DFT results

Within r²SCAN, NaCuZnGa3 in C2/m is found to have a volume of 17.8 Å³ per atom.

Ti4AgC3 in P63/mmc was studied in r²SCAN, where its volume equals 12.2 Å³ per atom.

MgPd6In in I4mm was studied in r²SCAN, where its volume equals 15.6 Å³ per atom.

Zr2V2C3 in C2/m was studied in revTPSS, where its volume equals 12.3 Å³ per atom.

ScNb₃O₉ in C2/c, no. 15 was studied in r²SCAN, where its volume equals 18.2 Å³ per atom.

MgCdZn₂S₄ in I-42m, no. 121 was studied in r²SCAN, where its volume equals 21.6 Å³ per atom.

Sr3Ni2Ga9 in Immm was studied in r2SCAN+rVV10, where its volume equals 19.5 Å³ per atom.

Ir₂Ga in Pnma, no. 62 was studied in r²SCAN, where its volume equals 14.1 Å³ per atom.

Fe5Si in P-3m1 was studied in r²SCAN, where its volume equals 11.5 Å³ per atom.

Within r2SCAN+rVV10, CsI₅ in Cmcm, no. 63 is found to have a volume of 46.3 Å³ per atom.

Within r2SCAN+U, Co₂Mn₃O₈ in Pmn2₁, no. 31 is found to have a volume of 10.1 Å³ per atom. When it is measured, the volume is 10.16 Å³/atom (diffraction).

Within r2SCANh, Li₄CaP₂ in R-3m, no. 166 is found to have a volume of 16.6 Å³ per atom.

CaAu₂Si in Cmcm, no. 63 was studied in r²SCAN, where its volume equals 20.9 Å³ per atom.

Within r²SCAN, Ti5VCo4 in P4/mmm is found to have a volume of 13.7 Å³ per atom.

Within r2SCANh, Sc₂GeTe₄ in C2/m, no. 12 is found to have a volume of 29.9 Å³ per atom.

Mg₂V₃O₉ in Cc, no. 9 was studied in r2SCAN+U, where its volume equals 12.1 Å³ per atom.